Simulation summary

tetragonal intermetallic Sc<sub>8</sub>Sn (I4/mmm) by DFT-r2SCAN -> electrons per atom (filled shells, Sc 3d) 1.9, band centre from the Fermi level (filled shells, Sc 3d) -0.93 eV, electrons per atom (filled shells, Sn 5s) 1.4, band centre from the Fermi level (filled shells, Sn 5s) -7.86 eV, electrons per atom (filled shells, Sn 5p) 3.5, band centre from the Fermi level (filled shells, Sn 5p) -2.58 eV
rhombohedral NbRuTe (niobium ruthenium telluride) (R-3m) by r2SCAN+rVV10 -> absorption of a small sphere in water (400 to 700 nm) 6.7 μm²/μm³, absorption of a small sphere in water (700 to 1350 nm) 1.6 μm²/μm³
orthorhombic intermetallic Ag<sub>2</sub>Au<sub>2</sub>Zn<sub>7</sub> (Imm2) by DFT-r2SCAN -> volume 15.7 Å³ per atom
hexagonal La<sub>3</sub>CoGaS<sub>7</sub> (lanthanum cobalt gallium sulfide) (P6<sub>3</sub>) by DFT-r2SCAN -> gap slope with pressure -33.3 meV/GPa, computed gap slope with log volume 1.88 eV, computed least direct gap slope with log volume 1.27 eV, log moment slope with log volume 0.20, hydrostatic bulk modulus 56.5 GPa
monoclinic Ag<sub>2</sub>CdSnSe<sub>4</sub> (silver cadmium tin selenide) (Pm) by r2SCAN+rVV10 -> computed band gap with spin-orbit coupling 0.00 eV
tetragonal CuAu<sub>5</sub>Si (copper gold silicide) (P4/mmm) by DFT-r2SCAN -> unscreened plasma energy of free electrons 7.44 eV, least unscreened plasma energy over polarisations 7.21 eV, plasmonic quality −ε1/ε2 at 633 nm 1.7, sunlight absorbed by an opaque piece 23 %, daylight through a 10 nm film 40 %, width of hyperbolic range 0.00 eV
hexagonal Hf<sub>6</sub>FeGe<sub>2</sub> (hafnium iron germanide) (P-62m) by DFT-r2SCAN -> formation energy -0.46 eV per atom
orthorhombic intermetallic SrPd<sub>2</sub>Ag<sub>2</sub>Al (Cmmm) by DFT-r2SCAN -> absorption of a small sphere in water (400 to 700 nm) 27 μm²/μm³, absorption of a small sphere in water (700 to 1350 nm) 5.7 μm²/μm³
orthorhombic intermetallic La<sub>6</sub>YMg<sub>2</sub> (Fmmm) by DFT-r2SCAN -> volume 34.8 Å³ per atom
tetragonal intermetallic La<sub>3</sub>MgPd<sub>12</sub> (P4/mmm) by DFT-r2SCAN -> interband ε2 (0.5 eV) 27, interband ε2 (0.75 eV) 13, interband ε2 (1 eV) 7.5, interband ε2 (1.25 eV) 7.8, interband ε2 (1.5 eV) 13, interband ε2 (2 eV) 17
monoclinic K2Li2CeSe4 (C2/m) by r2SCAN+rVV10 -> gap slope with pressure 50.7 meV/GPa, computed gap slope with log volume -1.58 eV, computed least direct gap slope with log volume -1.57 eV, hydrostatic bulk modulus 31.1 GPa
monoclinic intermetallic Fe<sub>3</sub>Ir<sub>8</sub> (C2/m) by DFT-r2SCAN (remark: metallic, and in good metals electrons carry most of the heat) -> bulk over shear modulus 1.85, longitudinal sound speed 5.27 km/s, transverse sound speed 2.95 km/s, mean sound speed 3.28 km/s, Debye temperature 408 K, minimum lattice thermal conductivity 1.1 W/(m K)
chi-phase Re<sub>24</sub>Zr<sub>5</sub> by DFT-r2SCAN -> interband ε2 (3 eV) 27, interband ε2 (5 eV) 16
rhombohedral K<sub>2</sub>TlSc<sub>3</sub>F<sub>12</sub> (potassium thallium scandium fluoride) (R-3m) by DFT-r2SCAN -> hole mass (in the ab plane) 8.6 m_e, hole mass (along c) 6.0 m_e
tetragonal intermetallic Ti<sub>2</sub>Ni<sub>9</sub>Zn (P4/mmm) by DFT-r2SCAN (remark: metallic, and in good metals electrons carry most of the heat) -> bulk over shear modulus 2.07, longitudinal sound speed 6.33 km/s, transverse sound speed 3.43 km/s, mean sound speed 3.83 km/s, Debye temperature 508 K, minimum lattice thermal conductivity 1.5 W/(m K)
monoclinic intermetallic V<sub>2</sub>Ru<sub>3</sub>Ir (P2/m) by DFT-r2SCAN -> mean Bader charge (V) 1.14 e, mean Bader charge (Ru) -0.56 e, mean Bader charge (Ir) -0.60 e
rhombohedral Ag<sub>6</sub>ZnF<sub>8</sub> (silver zinc fluoride) (R-3) by r2SCAN + SOC -> valence spin splitting 0.00 meV, valence spin splitting coefficient α 0.00 eV Å, conduction spin splitting 0.00 meV, conduction spin splitting coefficient α 0.00 eV Å
orthorhombic HoNiGe (holmium nickel germanide) (Pnma) by DFT-r2SCAN -> absorption of a small sphere in water (400 to 700 nm) 16 μm²/μm³, absorption of a small sphere in water (700 to 1350 nm) 7.1 μm²/μm³
α-PbO2-type stannic oxide (Pbcn) by DFT-HSE06 -> computed least direct gap 3.13 eV, computed band gap with spin-orbit coupling 3.14 eV, computed least direct gap with spin-orbit coupling 3.14 eV [experiment: SnO2 (Pbcn): band gap = 3.74 eV (film, optical transmission)]
monoclinic PuSrGeO<sub>5</sub> (C2/c) by DFT-r2SCAN -> computed band gap 0.83 eV
monoclinic intermetallic BaCuZn (C2/m) by DFT-r2SCAN -> interband ε2 (3 eV) 8.8, interband ε2 (5 eV) 3.6
monoclinic Rb<sub>2</sub>LiPa<sub>2</sub>Se<sub>6</sub> (rubidium lithium protactinium selenide) (C2/m) by r2SCAN+rVV10 -> magnetisation 0.033 T
trigonal intermetallic RaSr<sub>2</sub>Bi<sub>2</sub> (P-3m1) by DFT-HSE06 -> computed least direct gap 1.29 eV, computed band gap with spin-orbit coupling 0.92 eV, computed least direct gap with spin-orbit coupling 0.92 eV
La4NiPd3 (Pmm2) by DFT-r2SCAN -> resistivity times mean free path along worst axis 19.7 ×10⁻¹⁶ Ω m²